Formula; Symmetry; System; Functional; Remark; Result; observed
BaAl₂PtAu; I4mm; -; MACE-MPA-0 (machine-learned potential); -; bulk modulus B_0 48 GPa; -
GaAl4As4Sb; I-4m2; -; PET-MAD-S 1.6 (machine-learned potential); -; "elastic modulus C44 48.73 GPa; Poisson's ratio (Voigt–Reuss–Hill average) 0.256; Vickers hardness H_V from an empirical formula 5.577 GPa; polycrystalline longitudinal sound velocity 5.226 km/s; polycrystalline shear wave velocity 2.995 km/s; elastic Debye temperature θ_D 342.6 K"; -
Hg₄MnSe₂Te₃; Imm2; -; HSE06; not the ground state; ΔH_f -0.4 eV atom⁻¹; -
CdS; R3m; +2.25% biaxial strain in the (0001) plane, other dimensions held; Stillinger-Weber (force field); without LO-TO splitting; maximum zone-center phonon frequency (no LO-TO splitting) 369 cm⁻¹; CdS (F-43m): highest zone-centre phonon = 246 cm⁻¹ (film, 4.1 nm, 100 K, in situ resonant Raman)
Ta₂Nb₅; R3̄m; -; r²SCAN; -; lowest optical phonon frequency at Γ (imaginary shown as negative) 83.60 cm⁻¹; -
AgAu₂AsS₄; I4̄2m; -; PBEsol; -; lowest optical phonon frequency at Γ (imaginary shown as negative) -34.31 cm⁻¹; -
In₄SiGeS₂Te₄; Amm2; -; HSE06; -; calculated energy gap 0.0 eV; -
Mg₄SSeTe₂; R3m; -; MACE-MPA-0 (machine-learned potential); -; ΔH_f -1.1 eV atom⁻¹; -